Simulation summary

1. TaCoGe (P4/nmm, No. 129), uniaxial strain ∥ [001]: +0.75%: r2SCAN meta-GGA cell volume per atom 14.0 A^3/atom
2. Y2CN2O2 (P-3m1, No. 164): MS-B86bl cell volume per atom 14.2 A^3/atom
3. L12 Ni3Ga: DFT-LDA cell volume per atom 10.7 A^3/atom
4. palladium sulfide (P42/mmc, No. 131): r2SCAN meta-GGA cell volume per atom 18.8 A^3/atom [experiment: PdS (P42/m): volume 17.08 Å³/atom (diffraction)]
5. ZrTi2N3 (P-6m2, No. 187): r²SCAN+SOC cell volume per atom 10.4 A^3/atom
6. BaCaPt2N2 (P-4m2): PET-MAD-S 1.6 (machine-learned potential) cell volume per atom 18.9 A^3/atom
7. Na2BaSnCl6 (R3, No. 146): PET-OMAD-S (machine-learned potential) cell volume per atom 28.6 A^3/atom
8. SnGeSi4 (P3m1, No. 156), under 4 GPa: GFN1-xTB (tight binding) cell volume per atom 22.8 A^3/atom
9. Cu2CrS4 (P-42m, No. 111), (001)-plane biaxial strain: +1%: rVV10 cell volume per atom 20.8 A^3/atom
10. MgZn2SeTe2 (I-4m2, No. 119): DFT (PBEsol) cell volume per atom 27.6 A^3/atom
11. YRu2Ga3 (P6/mmm, No. 191): HSE06 hybrid DFT cell volume per atom 17.0 A^3/atom
12. PbSnTeSe (P21/m): HSE06 hybrid DFT cell volume per atom 30.8 A^3/atom
13. SnGeSiO6 (P312, No. 149): rigid-ion Morse (force field) cell volume per atom 9.9 A^3/atom
14. SrPdGa3 (I4mm, No. 107): HSE06 hybrid DFT cell volume per atom 20.7 A^3/atom
15. scheelite-type yttrium orthovanadate: optB86b-vdW cell volume per atom 11.8 A^3/atom [experiment: YVO4 (I41/amd): volume 13.28 Å³/atom (diffraction)]
16. V2O (P-3m1): HSE06 hybrid DFT cell volume per atom 10.2 A^3/atom